Computed values

DFT-r2SCAN run on SrAg4Al6 (P-6m2, no. 187), neutral Va_Al center finished: total magnetic moment difference (cell with one vacancy minus perfect cell) = 0.00 Bohr magnetons
DFT-HSE06 run on AuI (P4_2/ncm, no. 138) finished: calculated minimum direct band gap = 2.61 eV, calculated band gap including spin-orbit coupling = 1.96 eV
GW (G0W0 from r2SCAN) run on ScTaO4 (P21/c), start: r²SCAN finished: calculated VBM–CBM gap = 5.94 eV
DFT-r2SCAN run on Ho5Tl4 (0001) (P6_3/mcm, no. 193) finished: E_surf = 1.06 J/m^2
DFT-r2SCAN run on Sc12Ni5Pb (Immm) finished: E_form = -0.39 eV per atom
RPBE run on PtGeTe (100) (P2_13, no. 198) finished: RPBE-calculated hydrogen adsorption energy ΔE_H* = -0.12 eV
DFT-r2SCAN run on Ti3WC4 (R-3m), (01-18) surface (remark: on (01−18), O next to Ti, H to C and Ti) finished: ΔE‡_diss(H2O*, r²SCAN) = 0.46 eV, ETS(H2O dissociation, r²SCAN) = -0.204 eV
DFT-r2SCAN run on ordered Sn0.75Ge0.25O2 (Immm, no. 71) finished: net magnetization = 0.00 μB/atom
DFT-r2SCAN run on BaSn3 (P63/mmc) finished: E_form = -0.49 eV per atom; vs experiment: formation enthalpy -194.6 kJ/mol
DFT-r2SCAN run on ordered inverse spinel Zn2SnO4 (P4_122, no. 91) finished: ε∞ (r2SCAN) = 4.09; vs experiment: Zn2SnO4 (Fd-3m): electronic permittivity 4.06 (film, optical reflectance)
r2SCAN+rVV10 run on Zr2CoCuGe2 (Pmc21), (011) surface finished: E_surf = 2.06 J/m^2
DFT-r2SCAN run on CaHf27Zr26N54 (P-1, no. 2) finished: mean atomic volume = 11.9 Å³ per atom
r2SCAN, from the Fermi surface run on Rh7Zn (Fm-3m, no. 225) finished: direction-averaged plasma frequency = 7.35 eV
the study of a defect (r2SCAN, against HSE06's band edges, with one trapped carrier's self-interaction removed) run on Zn2Ti3O8 (P4332), Al on Ti's site finished: defect formation energy for a midgap Fermi level, minimized over the allowed atomic chemical potentials = 0.81 eV
DFT-r2SCAN run on La3GaO6 (Cmc2_1, no. 36), neutral Va_O center, oxygen chemical potential at its upper limit finished: energy of formation = 4.90 eV
DFT-r2SCAN run on Ag8Ir(BC4N4)7(CN)4 (P1, no. 1) finished: shear modulus G = 3 GPa, E-modulus = 7 GPa
DFT-r2SCAN run on MoAlGe (Fdd2, no. 43) finished: mean atomic volume = 14.9 Å³ per atom
DFT-r2SCAN run on ordered Ta2.5Nb0.5C2 (C2/m, no. 12), Cu at infinite dilution finished: ΔH_sol(Cu) = 2.30 eV, Cu solution enthalpy at saturation = 2.30 eV, Cu impurity relaxation volume Ω_rel = -2.2 Å3, enthalpy of solution at saturation relative to that from the pure element = 0.00 eV
DFT-r2SCAN run on Ti3GaAl2 (11-20) (P-3m1, no. 164) (remark: perhaps lowered by a distortion) finished: E_surf = 1.53 J/m^2
DFT-r2SCAN run on Mn3Si4 (I4/mmm, no. 139) finished: bulk elastic modulus = 232 GPa
DFT-r2SCAN run on Y2SiSe (I4_1/amd, no. 141) finished: shear modulus G = 50 GPa, E-modulus = 123 GPa
DFT-r2SCAN run on kingstonite (Rh3S4) finished: bulk elastic modulus = 159 GPa
DFT-r2SCAN run on MnPdAs (P-62m, no. 189) finished: calculated VBM–CBM gap = 0.00 eV
DFT-r2SCAN run on Zr5CuIn3 (P-62m) finished: net magnetization = 0.00 μB/atom